MACE-MPA-0 (machine-learned potential) run on Ag7Cu intermetallic (space group P4/mmm), +2% biaxial strain in the (110) plane finished: volume = 17.5 Å³/atom
LDA run on titanium vanadium oxide TiVO3 (space group R3c) (remark: not the ground state) finished: largest spin moment on one atom = 1.621 μB
r2SCAN+rVV10 run on palladium telluride PdTe (space group Fm-3m), +1.5% biaxial strain in the (001) plane finished: density of states within about 0.2 eV of the Fermi level = 0.585 states/eV per atom, mean Fermi velocity = 9.860 10⁵ m/s, energy relative to the unstrained cell = 6.824 meV/atom, mean in-plane stress, positive in tension = 3.330 GPa
BLYP run on C15 Fe2Zr (space group Fd-3m) finished: density of states within about 0.2 eV of the Fermi level = 0.734 states/eV per atom, spin polarisation near the Fermi level = -10.96 %, largest spin moment on one atom = 1.871 μB; vs observed: ordered moment 2.11 μB (single crystal, for Fe, 4.2 K, polarized and unpolarized neutron diffraction)
GGA-PBEsol run on Mg6Te5Se (space group C2/m), +2.4% shear strain between [001] and [010] finished: hole mass (harmonic mean over directions) = 0.304 m_e, energy relative to the unstrained cell = 1.518 meV/atom, shear stress = 0.817 GPa
r²SCAN run on PbSnIn2Ag8Sb4 (space group Cmmm) finished: volume = 23.3 Å³/atom
SevenNet-0 (machine-learned potential) run on Mn5Cr intermetallic (space group Cmmm) finished: volume = 11.0 Å³/atom
HSE run on Pb2STe (space group R-3m), R-3m order with 25% unlike pairs finished: lattice constant a = 4.407 Å, lattice constant c = 43.20 Å, density = 7.872 g/cm³, mean distance to the nearest neighbour = 3.091 Å
r2SCAN+D3(BJ) run on gallium sulfide GaS (space group R-3m), -2% biaxial strain in the (10-10) plane finished: mean electron mass = 0.48 m_e
vdW-DF-cx run on Ag4Mg5In intermetallic (space group P4/mmm) (remark: doubtful: it includes the strain energy of another functional's geometry) finished: energy of formation = -0.21 eV/atom
GGA-PBEsol run on lanthanum rhodium palladium silicide La2Rh2PdSi3 (space group Amm2) finished: volume = 18.7 Å³/atom
r²SCAN run on TiWNiCu intermetallic (space group Pm) finished: energy of formation = -0.02 eV/atom
LDA run on cubic VBaO3 (remark: doubtful) finished: net moment = 0.04 μB/atom
GGA-PBEsol run on francium chromium selenide FrCrSe2 (space group R-3m) finished: hole mass (harmonic mean over directions) = 0.955 m_e, shear modulus (Hill average) = 28.78 GPa, Young's modulus (Hill average) = 72.08 GPa, elastic constant C11 = 89.99 GPa, elastic constant C12 = 25.17 GPa, elastic constant C13 = 28.65 GPa
PET-MAD-S 1.6 (machine-learned potential) run on YScZnIn intermetallic (space group P-43m) finished: bulk modulus = 65 GPa
r2SCAN+D3(BJ) run on 1T-Nb2CS2 finished: volume = 15.9 Å³/atom; vs observed: volume 15.82 Å³/atom (diffraction)